formula & space group & case & experimental value & theory & remark & result \\
\hline
MnGaGe & P4/nmm & -2.4% uniaxial strain along [100] & - & DFT-PBEsol & - & softest optical mode frequency at q = 0 (negative if unstable) 90.80 1/cm \\
trigonal In3Al3Sb2As4 & P3m1, trigonal & at 4 gigapascals & - & hybrid DFT (HSE06) & - & softest optical mode frequency at q = 0 (negative if unstable) 29.77 1/cm \\
orthorhombic TiTaPtAl3 & Amm2, orthorhombic & - & - & DFT-PBEsol & - & cell volume per atom 15.4 Å3/atom \\
MgNb2O6 & C2/m & - & MgNb2O6 (Pbcn): highest zone-centre phonon = 906.8 cm⁻¹ (powder, doped, Raman) & DFT-PBEsol & without LO-TO splitting & highest optical phonon frequency at Γ 853 1/cm \\
orthorhombic ordered In0.8Ga0.2Sb & Imm2, orthorhombic & - & In0.8Ga0.2Sb (alloy, F-43m): band gap = 0.23 eV (polycrystal, 300 K, electrical and optical) & hybrid DFT (HSE06) & - & computed direct band gap 0.285 eV \\
L12 Ni3Fe & Pm-3m & - & volume = 11.14 Å³/atom (diffraction) & DFT (LDA) & - & cell volume per atom 10.3 Å3/atom \\
trigonal CdO (cadmium oxide) & P3m1, trigonal & - & CdO (Fm-3m): optical gap = 2.5 eV & PBE0 & - & computed band gap 1.66 eV \\
tetragonal NaK2OCl & P4/mbm, tetragonal & - & - & DFT (r2SCAN) & doubtful & cell volume per atom 24.0 Å3/atom \\
orthorhombic CClN & Pmmn, orthorhombic & - & - & G0W0+BSE & - & n_BSE(589 nm) 1.582 \\
InGaY2N4 & R3m & +3.6% uniaxial strain along [11-20], other dimensions held & - & DFT-PBEsol & - & strain energy per atom 11.47 meV atom⁻¹; uniaxial stress (tension positive) 6.322 GPa \\
trigonal ZrWSe2Te2 & P3m1, trigonal & - & - & rVV10 & - & softest optical mode frequency at q = 0 (negative if unstable) 25.12 1/cm \\
tetragonal ordered In0.2Ga0.8P & I-4m2, tetragonal & - & - & r2SCAN+D4 & - & static relative permittivity 11.6 \\
monoclinic Ca6Se3Te2S & C2/m, monoclinic & - & - & DFT (r2SCAN) & - & ε_∞ (isotropic average) 5.307; directionally averaged long-wavelength refractive index 2.304 \\
cubic LiAgS & F-43m, cubic & - & - & MACE-MPA-0 (machine-learned potential) & - & cell volume per atom 18.5 Å3/atom \\
NaCd2GaSe4 & I-42m & - & - & N12 & doubtful: it includes the strain energy of another functional's geometry & E_form -0.66 eV/atom \\
orthorhombic NbVO5 & Pmn21, orthorhombic & (001) biaxial strain, ε = +2.4% & - & vdW-DF3-opt1 & - & strain energy per atom 7.630 meV atom⁻¹; average in-plane stress (σ_xx + σ_yy)/2 (tensile > 0) 3.854 GPa \\